Simulation summary

Crystal & Space group & System & Theory & Remark & Result & expt. \\
\hline
Co2PdPt & P21/m & on the lattice of Co2PdNi & optB88-vdW & - & total magnetic moment per atom 1.00 Bohr magnetons per atom & - \\
cubic potassium bismuthide & - & - & PET-MAD-S 1.6 (machine-learned potential) & - & volume per atom 39.5 Å³ per atom & K3Bi (P63/mmc): volume = 45.17 Å³/atom (diffraction) \\
GeSiN2O & P21 & +1.5% biaxial strain in the (100) plane & PET-OMat-S (machine-learned potential) & - & volume per atom 13.4 Å³ per atom & - \\
TaGe & Fm-3m & on the lattice of HfGe & optB86b-vdW & doubtful & mean Fermi speed 5.455 10⁵ m/s & - \\
defect chalcopyrite zinc indium selenide & - & -2% biaxial strain in the (001) plane & HSE06+D3(BJ) & - & calculated band-gap energy 1.86 eV & unstrained ZnIn2Se4 (defect chalcopyrite, I-4): band gap = 1.82 eV (298 K) \\
GeBi4Te7 & P-3m1 & - & GFN1-xTB (tight binding) & - & volume per atom 28.9 Å³ per atom & - \\
WReS3Se & P3m1 & - & PBE+D3(BJ) & - & density of states within about 0.2 eV of the Fermi energy 0.473 states/eV per atom; DOS spin polarization near E_F 16.21 %; maximum spin magnetic moment on a single atom 0.428 μB & - \\
Ag3Sb & P-6m2 & -2% biaxial strain in the (0001) plane & vdW-DF2 & - & ΔE vs. the undeformed cell 3.189 meV atom⁻¹; average in-plane stress (tensile positive) -1.277 GPa & - \\
Mg4S2SeTe & P3m1 & - & r2SCAN meta-GGA & - & hole effective mass (harmonic mean over directions) 0.513 m_e & - \\
BaO6BrCl & Cc & - & HSE06@PBE & - & calculated minimum vertical band gap 5.786 eV & - \\
O3-NaCoO2 & R-3m & +3% uniaxial strain along [1-100] & GW (G0W0 from PBEsol) & - & calculated band-gap energy 1.51 eV & - \\
NaBeAs & P63/mmc & - & r2SCAN meta-GGA & - & Hill-averaged shear modulus G_H 37.43 GPa; Hill-averaged Young's modulus 89.24 GPa; elastic stiffness constant C11 165.3 GPa; elastic stiffness constant C12 35.03 GPa; elastic stiffness constant C13 9.90 GPa & - \\
Cu2HgSiTe4 & I-4 & - & PET-MAD-S 1.6 (machine-learned potential) & - & wavenumber of the lowest-lying optical phonon at the Brillouin zone centre (negative if imaginary) 40.56 1/cm & - \\
In3Ga3As4Sb2 & Cm & - & DFT (PBE) & doubtful: it includes the strain energy of another functional's geometry & formation energy -0.20 eV per atom & - \\
cubic perovskite lead metastannate & - & - & DFT (PBEsol) & - & volume per atom 13.5 Å³ per atom & PbSnO3 (Fd-3m): volume = 15.39 Å³/atom (diffraction) \\
Y3InO & Pm-3m & - & r2SCAN+rVV10 & - & volume per atom 21.5 Å³ per atom & - \\